[r2SCAN+rVV10] Sr3Ni2Cu2Sb4 (strontium nickel copper antimonide) [#164]: number of 3d electrons per nickel atom in filled states = 8.9, occupied Ni 3d band center relative to the Fermi level = -1.71 eV, number of 3d electrons per copper atom in filled states = 9.8, occupied Cu 3d band center relative to the Fermi level = -3.10 eV, number of 5s electrons per antimony atom in filled states = 1.7, occupied Sb 5s band center relative to the Fermi level = -9.68 eV
[DFT-r2SCAN] CaZr4P6O24 [#148]: incompressibility = 93 GPa
[DFT-r2SCAN] Fr4Rb3F8 (francium rubidium fluoride) [#12]: density of states at the Fermi level = 0.63 per eV per atom
[DFT-r2SCAN] SrGe7N10 [Pc]: mean atomic volume = 13.9 Å³/atom
[DFT-r2SCAN] Y-Cu compound Y3Cu5 [#63]: orbital-resolved DOS at EF for Y 4d (eV⁻¹ per Y atom) = 1.01, orbital-resolved DOS at EF for Cu 3d (eV⁻¹ per Cu atom) = 0.073
[DFT-r2SCAN] Ba2InTaO6 [Fm-3m]: number of 5d electrons per tantalum atom in filled states = 2.4, occupied Ta 5d band centre relative to the VBM = -3.18 eV, number of 2p electrons per oxygen atom in filled states = 5.1, occupied O 2p band centre relative to the VBM = -1.72 eV
[DFT-r2SCAN] CeCuAsH [P-3m1]: density of states at the Fermi level = 0.13 per eV per atom
[r2SCAN+rVV10] InGeF5 [#12]: average QTAIM atomic volume of In = 11.0 Å3, average QTAIM atomic volume of Ge = 15.8 Å3, average QTAIM atomic volume of F = 15.8 Å3
[DFT-r2SCAN] ScNi4Ga [F-43m]: interband ε2 at 0.5 eV = 131, interband ε2 at 0.75 eV = 58, interband ε2 at 1 eV = 48, interband ε2 at 1.25 eV = 42, interband ε2 at 1.5 eV = 36, interband ε2 at 2 eV = 14
[DFT-r2SCAN] LaZn2Sb2 (lanthanum zinc antimonide) [#63]: ratio of absorption cross-section to particle volume for a small sphere suspended in water at wavelengths of 400 to 700 nm = 11 μm²/μm³, ratio of absorption cross-section to particle volume for a small sphere suspended in water at wavelengths of 700 to 1350 nm = 4.7 μm²/μm³
[DFT-r2SCAN] Sc2Ru5InSi2 (scandium ruthenium indium silicide) [#127]: reflectivity at 450 nm = 49 %, reflectivity at 550 nm = 47 %, reflectivity at 633 nm = 43 %, reflectivity at 650 nm = 43 %
[DFT-r2SCAN] BaMg2Hf2O7 (barium magnesium hafnium oxide) [#139]: energy spacing of the two uppermost valence bands = 0.00 eV
[DFT-r2SCAN] W-Cr-Co-Ir compound WCrCoIr [#47]: interband ε2 at 0.5 eV = 48, interband ε2 at 0.75 eV = 44, interband ε2 at 1 eV = 35, interband ε2 at 1.25 eV = 33, interband ε2 at 1.5 eV = 36, interband ε2 at 2 eV = 42
[r2SCAN shifted to the HSE06 gap] Bi2SiO5 [Cmc21]: a-axis refractive index at 589 nm = 2.12, nb(589 nm) = 2.18, RI at 589 nm (along c) = 2.19
[r2SCAN+rVV10] Rb5PSe4F2 [#38]: effective mass of electrons along the crystallographic a axis = 0.56 m_e, electron effective mass along the b axis = 1.1 m_e, electron effective mass along [001] = 2.0 m_e
[r2SCAN shifted to the HSE06 gap] In2O3 [P63/mmc]: index of refraction at 589 nm for light polarized perpendicular to the c-axis = 2.11, RI at 589 nm (along c) = 2.10; vs measured: In2O3 (Ia-3): refractive index = 1.9985 (minimum-deviation prism), refractive index = 2.1